{"compound": "BaMgGa2Al", "space_group": "No. 119", "method": "r2SCAN meta-GGA", "formation energy [eV per atom]": -0.43}
{"compound": "Sc2MnSi2", "space_group": "No. 12", "method": "r2SCAN meta-GGA", "elastic constant (C11) [GPa]": 174, "elastic constant (C12) [GPa]": 62.0, "elastic constant (C13) [GPa]": 48.1, "elastic constant (C22) [GPa]": 194, "elastic constant (C23) [GPa]": 54.8, "elastic constant (C33) [GPa]": 211}
{"compound": "Sr2Ni5Cu5", "space_group": "No. 47", "method": "r2SCAN meta-GGA", "formation energy [eV per atom]": 0.00}
{"compound": "Sr2TmReO6", "space_group": "No. 225", "method": "r2SCAN meta-GGA", "absorption of a small sphere in water (400 to 700 nm) [μm²/μm³]": 0.15, "absorption of a small sphere in water (700 to 1350 nm) [μm²/μm³]": 2.0}
{"compound": "BaPtGa6", "space_group": "No. 123", "method": "r2SCAN meta-GGA", "electrons per atom (filled shells, Ga 4p)": 2.2, "band centre from the Fermi level (filled shells, Ga 4p) [eV]": -3.44}
{"compound": "NaCa3OsO6", "space_group": "R-3c", "method": "r2SCAN meta-GGA", "formation energy [eV per atom]": -2.47}
{"compound": "C9H13NO4", "space_group": "P21", "method": "r2SCAN+rVV10", "formation energy [eV per atom]": -0.25}
{"compound": "ZrAu", "space_group": "No. 123", "method": "r2SCAN meta-GGA", "permittivity at 633 nm (ε1)": -6.1, "permittivity at 633 nm (ε2)": 9.5}
{"compound": "Hf5Ru4In", "space_group": "No. 123", "method": "r2SCAN meta-GGA", "permittivity at 633 nm (ε1)": 4.5, "permittivity at 633 nm (ε2)": 25}
{"compound": "Cs3NpF7", "space_group": "No. 8", "method": "r2SCAN meta-GGA", "magnetic moment [μB per atom]": 0.00}
{"compound": "CsCl-type CsBr", "space_group": "Pm-3m", "method": "r2SCAN+rVV10", "mean Bader basin volume (Cs) [Å³]": 36.5, "mean Bader basin volume (Br) [Å³]": 40.8}
{"compound": "Hf4Ru3Pd", "space_group": "No. 47", "method": "r2SCAN meta-GGA", "mean Bader charge (Hf) [e]": 1.56, "mean Bader charge (Ru) [e]": -1.61, "mean Bader charge (Pd) [e]": -1.42}
{"compound": "Mg2Ni2RhO6", "space_group": "No. 12", "method": "r2SCAN+U", "bulk over shear modulus": 1.71, "longitudinal sound speed [km/s]": 7.03, "transverse sound speed [km/s]": 4.03, "mean sound speed [km/s]": 4.48, "Debye temperature [K]": 619, "minimum lattice thermal conductivity [W/(m K)]": 1.8}
{"compound": "Ra3In4O9", "space_group": "No. 166", "method": "r2SCAN meta-GGA", "distance to the next valence band [eV]": 0.00}
{"compound": "Y5Ir3", "space_group": "No. 130", "method": "r2SCAN meta-GGA", "mean Bader basin volume (Y) [Å³]": 16.6, "mean Bader basin volume (Ir) [Å³]": 35.3}
{"compound": "lithium niobate-type MgTiO3", "method": "r2SCAN meta-GGA", "bulk over shear modulus": 1.96, "longitudinal sound speed [km/s]": 8.68, "transverse sound speed [km/s]": 4.79, "mean sound speed [km/s]": 5.33, "Debye temperature [K]": 732, "minimum lattice thermal conductivity [W/(m K)]": 2.2, "experiment": "MgTiO3 (R-3): Debye temperature 687 K (from elastic constants, from the density and sound velocities measured by Liebermann); MgTiO3 (ilmenite structure, R-3): longitudinal speed of sound 8.38 km/s (polycrystal), transverse speed of sound 4.49 km/s (polycrystal)"}
{"compound": "CeZrGe2O8", "space_group": "No. 119", "method": "r2SCAN meta-GGA", "energy above hull [meV/atom]": 53, "cohesive energy [eV/atom]": 6.08, "density [g/cm³]": 5.52}
{"compound": "La3Au8Sn3", "space_group": "No. 71", "method": "r2SCAN meta-GGA", "mean Bader basin volume (La) [Å³]": 22.3, "mean Bader basin volume (Au) [Å³]": 23.7, "mean Bader basin volume (Sn) [Å³]": 22.5}
{"compound": "Ca3NBr3", "space_group": "P21/m", "method": "r2SCAN+rVV10", "formation energy [eV per atom]": -1.93}
{"compound": "V6CoRu", "space_group": "No. 200", "method": "r2SCAN meta-GGA", "elastic constant (C11) [GPa]": 426, "elastic constant (C12) [GPa]": 136, "elastic constant (C44) [GPa]": 86.1}
{"compound": "La5Cu4GaAl15", "space_group": "I4mm", "method": "r2SCAN meta-GGA", "plasma frequency [eV]": 3.16, "rms Fermi velocity [×10⁵ m/s]": 6.10, "resistivity times mean free path [×10⁻¹⁶ Ω m²]": 32.8, "lowest plasma frequency [eV]": 1.81, "highest plasma frequency [eV]": 3.65, "resistivity times mean free path along best axis [×10⁻¹⁶ Ω m²]": 24.8}
{"compound": "Nb3Ir2In3", "space_group": "No. 189", "method": "r2SCAN meta-GGA", "interband ε2 (0.5 eV)": 39, "interband ε2 (0.75 eV)": 54, "interband ε2 (1 eV)": 58, "interband ε2 (1.25 eV)": 43, "interband ε2 (1.5 eV)": 36, "interband ε2 (2 eV)": 21}
{"compound": "EuCu3Se3", "space_group": "No. 148", "method": "r2SCAN meta-GGA", "magnetic moment [μB per atom]": 0.90}
{"compound": "Rb3KTl4Cl8", "space_group": "R-3m", "method": "r2SCAN+rVV10", "mean Bader charge (Rb) [e]": 0.85, "mean Bader charge (K) [e]": 0.86, "mean Bader charge (Tl) [e]": 0.73, "mean Bader charge (Cl) [e]": -0.79}
{"compound": "CrNbO4", "space_group": "No. 12", "method": "r2SCAN+U", "electrons per atom (filled shells, Cr 3d)": 4.0, "band centre from the valence band top (filled shells, Cr 3d) [eV]": -2.22, "electrons per atom (filled shells, Nb 4d)": 2.6, "band centre from the valence band top (filled shells, Nb 4d) [eV]": -4.17, "electrons per atom (filled shells, O 2p)": 4.9, "band centre from the valence band top (filled shells, O 2p) [eV]": -3.26}
{"compound": "NdAgAs2", "space_group": "No. 129", "method": "r2SCAN meta-GGA", "wavelength (dip in reflectance) [nm]": 410, "reflectance (dip in reflectance) [%]": 37}
{"compound": "Zr6MnSi2", "space_group": "No. 189", "method": "r2SCAN meta-GGA", "nearest neighbours (Zr–Mn) [Å]": 2.64, "nearest neighbours (Zr–Si) [Å]": 2.83}
{"compound": "Ba2AmMoO6", "space_group": "No. 12", "method": "r2SCAN+U", "theoretical band gap [eV]": 0.00}
{"compound": "YPd2Ga3", "space_group": "No. 63", "method": "r2SCAN meta-GGA", "states at the Fermi level [per eV per atom]": 0.51}
{"compound": "Ti3Nb2Rh2", "space_group": "No. 139", "method": "r2SCAN meta-GGA", "shear modulus [GPa]": 56.8, "Young's modulus [GPa]": 154, "Poisson ratio": 0.36, "density [g/cm³]": 8.00, "hydrostatic bulk modulus [GPa]": 179, "universal anisotropy index": 0.38}
{"compound": "Tl2TeBr", "space_group": "No. 63", "method": "r2SCAN+rVV10", "states at Fermi level with spin-orbit coupling [per eV per atom]": 0.08}
{"compound": "Ba2SeS", "space_group": "R-3m", "method": "r2SCAN + SOC", "valence split off energy [eV]": 0.30, "valence spin splitting [meV]": 0.00, "valence spin splitting coefficient α [eV Å]": 0.00, "conduction spin splitting [meV]": 0.00, "conduction spin splitting coefficient α [eV Å]": 0.00}